Simulation summary

With PBE+U, we obtain for Gd3WB7 [Cmcm] an average volume per atom of 12.3 Å3/atom. With r2SCAN meta-GGA, we obtain for ZrWNi [Imma] ((010)-layered antiferromagnetic order) an average volume per atom of 16.2 Å3/atom. Calculations on nitratine (sodium nitrate) ((0001) biaxial strain, ε = -2%) with PBE+D3 yield an average volume per atom of 12.4 Å3/atom. Experiment gives unstrained NaNO3 (R-3c) a volume of 12.48 Å³/atom (293 K, diffraction). Calculations on NaYAsBr [P4/mmm] ((001) biaxial strain, ε = -3%) with DFT (PBEsol) yield an average volume per atom of 23.2 Å3/atom. With EAM (force field), we obtain for NiAl5 [C2/m] an average volume per atom of 14.6 Å3/atom. With MACE-MPA-0+D3(BJ) (machine-learned potential), we obtain for tetragonal lithium indium oxide ((001) biaxial strain, ε = -3%) an average volume per atom of 10.8 Å3/atom. With DFT (PBEsol), we obtain for Au5Pd3Sn8 [P-3m1] an average volume per atom of 21.3 Å3/atom. With SCAN, we obtain for zinc-blende gallium bismuthide [F-43m] an average volume per atom of 31.5 Å3/atom. With r2SCAN meta-GGA, we obtain for Ta2NbWC4 [P-6m2] ((0001) biaxial strain, ε = -2%) an average volume per atom of 10.9 Å3/atom. With MACE-MPA-0 (machine-learned potential), we obtain for ordered VTa0.5Nb0.5O4 [C2/m] (uniaxially strained by +3% along [100]) an average volume per atom of 11.7 Å3/atom. Calculations on ScAlO3 [R32] (R3 order with 43% unlike pairs) with rigid-ion Morse (force field) yield an average volume per atom of 10.1 Å3/atom. Experimentally, ScAlO3 (Pnma) has a volume of 9.30 Å³/atom (293 K, diffraction). With CHGNet 0.3.0 (machine-learned potential), we obtain for RbAsF6 [R-3] an average volume per atom of 18.5 Å3/atom. With DFT (PBEsol), we obtain for Au2In6Sn [P-3m1] (-2.4% biaxial strain in the (0001) plane) an average volume per atom of 24.6 Å3/atom. With r2SCAN meta-GGA, we obtain for Pb2Cd2SnS5 [R3m] an average volume per atom of 23.6 Å3/atom. With PET-OMat-S (machine-learned potential), we obtain for CoAg2Cu [R3m] an average volume per atom of 14.7 Å3/atom. With DFT (PBEsol), we obtain for MnFePd6 [P4/mmm] (-1.5% biaxial strain in the (001) plane) an average volume per atom of 14.0 Å3/atom. With PET-MAD-S 1.6 (machine-learned potential), we obtain for Ba2CaAs2 [Cmc21] ((001) biaxial strain, ε = +3.6%) an average volume per atom of 37.3 Å3/atom. With SevenNet-0 (machine-learned potential), we obtain for Ta4Ti3C7 [Cm] ((001) biaxial strain, ε = -2%) an average volume per atom of 10.6 Å3/atom. Calculations on CaGa2ZrO6 [I-42m] (5 GPa) with rev-vdW-DF2 yield an average volume per atom of 10.7 Å3/atom. With r2SCAN meta-GGA, we obtain for TiSi2C3 [I-4m2] ((001) biaxial strain, ε = -2%) an average volume per atom of 11.0 Å3/atom. With DFT (PBEsol), we obtain for ordered Nb0.5Ta0.5N [P-6m2] (P-6m2 ordering, 25% unlike pairs) an average volume per atom of 10.7 Å3/atom. Calculations on MgAgCdSn [F-43m] with revPBE+D3(BJ) yield an average volume per atom of 20.7 Å3/atom. Calculations on HfRuN2 [P-6m2] with DFT (PBE) yield an average volume per atom of 11.0 Å3/atom. Calculations on TiReSe4 [P-6m2] with PBE+D3(BJ) yield an average volume per atom of 20.2 Å3/atom. Calculations on BaTaNO2 [P4/mmm] with SevenNet-l3i5 (machine-learned potential) yield an average volume per atom of 14.2 Å3/atom. With MACE-MPA-0+D3(BJ) (machine-learned potential), we obtain for LiBiHf2O6 [C2/m] ((001) biaxial strain, ε = -0.8%) an average volume per atom of 15.2 Å3/atom. Calculations on hafnium orthosilicate [R-3m] with MACE-MPA-0 (machine-learned potential) yield an average volume per atom of 9.4 Å3/atom. In the lab, HfSiO4 (I41/amd) shows a volume of 10.73 Å³/atom (diffraction). Calculations on PdNiSi2 [Pmn21] (uniaxially strained by +2.4% along [010]) with DFT (PBEsol) yield an average volume per atom of 13.3 Å3/atom. With DFT (PBE), we obtain for sodalite-type Cd4Al6O12S (uniaxially strained by -1% along [111]) an average volume per atom of 15.5 Å3/atom. Calculations on RbNbF3 [Pm-3m] with MACE-MPA-0 (machine-learned potential) yield an average volume per atom of 17.9 Å3/atom. With PBE+D3(BJ), we obtain for TaWMo2S8 [Pmm2] (-0.8% uniaxial strain along [001]) an average volume per atom of 17.5 Å3/atom. With DFT (PBE), we obtain for CoNi2Si6 [I4/mmm] ((110) biaxial strain, ε = +0.5%) an average volume per atom of 13.2 Å3/atom.